[DFT (r2SCAN)] half-Heusler HfPdSn: volume = 21.1 Å^3/atom; vs experimental value: volume 20.83 Å³/atom (diffraction)
[DFT (r2SCAN)] Ag4Li5Sb3 (space group No. 119), (101) face: E_surf = 0.49 J/m²
[r2SCAN, at 300 K with vibrations] Ni5O4S (space group No. 194): phonon-corrected volume V at 300 K from the r2SCAN meta-GGA = 10.03 Å^3/atom
[r2SCAN+rVV10] ThPbSb (space group P4/nmm): mass density = 10.31 g cm⁻³, energy above the convex hull of competing phases = 59 meV per atom, cohesive energy of the solid = 4.79 eV atom⁻¹, electronic DOS g(E_F) = 0.63 per eV per atom